| formula | space group | theory | remark | result | expt. |
|---|---|---|---|---|---|
| F<sub>6</sub>MgPb | R-3, rhombohedral | HSE06 | - | electronic contribution to the dielectric constant 2.21; refractive index n 1.49; optical birefringence 0.006; reflectance R (hν < E<sub>g</sub>) 0.038; electronic polarizability 7.53 Å³ per formula unit | - |
| GeNa<sub>4</sub>O<sub>4</sub> | P-1, triclinic | r²SCAN | - | electronic contribution to the dielectric constant 2.56; ionic contribution to the dielectric constant 3.74; refractive index n 1.60; optical birefringence 0.009; reflectance R (hν < E<sub>g</sub>) 0.053; electronic polarizability 9.87 Å³ per formula unit | - |
| C<sub>6</sub>H<sub>3</sub>KN<sub>2</sub>O<sub>4</sub> | Cc, monoclinic | r²SCAN and r²SCAN+rVV10 | - | electronic contribution to the dielectric constant 2.65; ionic contribution to the dielectric constant 19.1; refractive index n 1.63; optical birefringence 0.350; reflectance R (hν < E<sub>g</sub>) 0.057; electronic polarizability 15.1 Å³ per formula unit | - |
| NiFeGaO4 | P4122 | r²SCAN+U and HSE06 | - | electronic contribution to the dielectric constant 4.47; ionic contribution to the dielectric constant 7.11; refractive index n 2.11; optical birefringence 0.009; reflectance R (hν < E<sub>g</sub>) 0.128; electronic polarizability 9.24 Å³ per formula unit | - |
| Nd3AgSiS7 | P6_3, No. 173 | r²SCAN | - | electronic contribution to the dielectric constant 6.76; ionic contribution to the dielectric constant 8.07; refractive index n 2.60; optical birefringence 0.031; reflectance R (hν < E<sub>g</sub>) 0.197; electronic polarizability 41.7 Å³ per formula unit | - |
| Al<sub>5</sub>N<sub>3</sub>O<sub>3</sub> | Pmm2, orthorhombic | HSE06 | - | electronic contribution to the dielectric constant 3.29; refractive index n 1.81; optical birefringence 0.060; reflectance R (hν < E<sub>g</sub>) 0.084; electronic polarizability 12.8 Å³ per formula unit | - |
| GdTaO4 | I41/a | HSE06 | - | electronic contribution to the dielectric constant 4.04; refractive index n 2.01; optical birefringence 0.042; reflectance R (hν < E<sub>g</sub>) 0.113; electronic polarizability 9.21 Å³ per formula unit | - |
| Al<sub>2</sub>B<sub>2</sub>BaO<sub>7</sub> | R32, rhombohedral | r²SCAN | - | electronic contribution to the dielectric constant 2.40; ionic contribution to the dielectric constant 3.37; refractive index n 1.55; optical birefringence 0.077; reflectance R (hν < E<sub>g</sub>) 0.047; electronic polarizability 13.6 Å³ per formula unit | electronic permittivity = 2.46 (in the basal plane, square of the refractive index at the longest measured wavelength) |
| GeNiSe<sub>3</sub> | C2/m, monoclinic | r²SCAN and r²SCAN+rVV10 | - | electronic contribution to the dielectric constant 9.88; ionic contribution to the dielectric constant 0.90; refractive index n 3.14; optical birefringence 0.514; reflectance R (hν < E<sub>g</sub>) 0.268; electronic polarizability 20.8 Å³ per formula unit | - |
| GaO<sub>4</sub>Sb | Cmmm, orthorhombic | HSE06 | - | electronic contribution to the dielectric constant 3.90; refractive index n 1.97; optical birefringence 0.141; reflectance R (hν < E<sub>g</sub>) 0.107; electronic polarizability 7.58 Å³ per formula unit | - |
| NiNbO4 | I41md | HSE06 | - | electronic contribution to the dielectric constant 7.16; refractive index n 2.68; optical birefringence 0.583; reflectance R (hν < E<sub>g</sub>) 0.208; electronic polarizability 10.3 Å³ per formula unit | - |
| arsenopyrite-type RuSbTe | - | r²SCAN | - | electronic contribution to the dielectric constant 20.1; ionic contribution to the dielectric constant 10.1; refractive index n 4.49; optical birefringence 0.220; reflectance R (hν < E<sub>g</sub>) 0.404; electronic polarizability 13.8 Å³ per formula unit | - |
| Ag<sub>2</sub>F<sub>8</sub>Pt | C2/m, monoclinic | r²SCAN and HSE06 | - | electronic contribution to the dielectric constant 3.42; ionic contribution to the dielectric constant 3.34; refractive index n 1.85; optical birefringence 0.352; reflectance R (hν < E<sub>g</sub>) 0.089; electronic polarizability 16.1 Å³ per formula unit | - |
| CdSe<sub>5</sub>Zn<sub>4</sub> | I-4m2, tetragonal | r²SCAN | - | electronic contribution to the dielectric constant 6.48; ionic contribution to the dielectric constant 3.24; refractive index n 2.55; optical birefringence 0.013; reflectance R (hν < E<sub>g</sub>) 0.190; electronic polarizability 36.8 Å³ per formula unit | - |
| Ca2NbN3 | C2/c | r²SCAN | has imaginary modes | electronic contribution to the dielectric constant 6.11; refractive index n 2.47; optical birefringence 0.388; reflectance R (hν < E<sub>g</sub>) 0.180; electronic polarizability 13.9 Å³ per formula unit; frequency of the highest polar LO mode 784 1/cm | - |
| CsHf<sub>2</sub>O<sub>12</sub>P<sub>3</sub> | R-3c, rhombohedral | r²SCAN | - | electronic contribution to the dielectric constant 2.90; ionic contribution to the dielectric constant 5.75; refractive index n 1.70; optical birefringence 0.041; reflectance R (hν < E<sub>g</sub>) 0.067; electronic polarizability 24.5 Å³ per formula unit | - |
| MoO<sub>4</sub>Zn | P2<sub>1</sub>/c, monoclinic | HSE06 | - | electronic contribution to the dielectric constant 3.47; refractive index n 1.86; optical birefringence 0.039; reflectance R (hν < E<sub>g</sub>) 0.091; electronic polarizability 9.02 Å³ per formula unit | - |
| LiS<sub>2</sub>Sb | R-3, rhombohedral | r²SCAN | - | electronic contribution to the dielectric constant 7.22; ionic contribution to the dielectric constant 14.5; refractive index n 2.69; optical birefringence 0.372; reflectance R (hν < E<sub>g</sub>) 0.209; electronic polarizability 14.3 Å³ per formula unit | - |
| BaBiFMn | P4/nmm, tetragonal | r²SCAN+rVV10 and PBEsol+U | - | electronic contribution to the dielectric constant 8.39; ionic contribution to the dielectric constant 5.92; refractive index n 2.90; optical birefringence 0.676; reflectance R (hν < E<sub>g</sub>) 0.237; electronic polarizability 17.0 Å³ per formula unit | - |
| Ba<sub>3</sub>Cu<sub>3</sub>O<sub>12</sub>Sc<sub>4</sub> | I4/mcm, tetragonal | r²SCAN and HSE06 | - | electronic contribution to the dielectric constant 4.22; ionic contribution to the dielectric constant 18.5; refractive index n 2.06; optical birefringence 0.020; reflectance R (hν < E<sub>g</sub>) 0.119; electronic polarizability 36.8 Å³ per formula unit | - |
| Co(C<sub>2</sub>H<sub>8</sub>N<sub>2</sub>)(C<sub>2</sub>O<sub>4</sub>) | P-1, triclinic | r²SCAN+rVV10 and HSE06 | - | electronic contribution to the dielectric constant 2.65; ionic contribution to the dielectric constant 1.17; refractive index n 1.63; optical birefringence 0.179; reflectance R (hν < E<sub>g</sub>) 0.057; electronic polarizability 13.5 Å³ per formula unit | - |
| CdCsSe<sub>3</sub>Y | Cmcm, orthorhombic | HSE06 | - | electronic contribution to the dielectric constant 4.96; refractive index n 2.23; optical birefringence 0.300; reflectance R (hν < E<sub>g</sub>) 0.144; electronic polarizability 25.3 Å³ per formula unit | - |
| Fe(C<sub>4</sub>H<sub>4</sub>N<sub>8</sub>)(SCN)<sub>2</sub>·2H<sub>2</sub>O | P-1, triclinic | HSE06 | - | electronic contribution to the dielectric constant 3.48; refractive index n 1.87; optical birefringence 0.398; reflectance R (hν < E<sub>g</sub>) 0.091; electronic polarizability 34.3 Å³ per formula unit | - |
| GeOSr<sub>3</sub> | Imma, orthorhombic | r²SCAN and r²SCAN+rVV10 | - | electronic contribution to the dielectric constant 12.3; ionic contribution to the dielectric constant 15.9; refractive index n 3.51; optical birefringence 0.108; reflectance R (hν < E<sub>g</sub>) 0.309; electronic polarizability 23.9 Å³ per formula unit | - |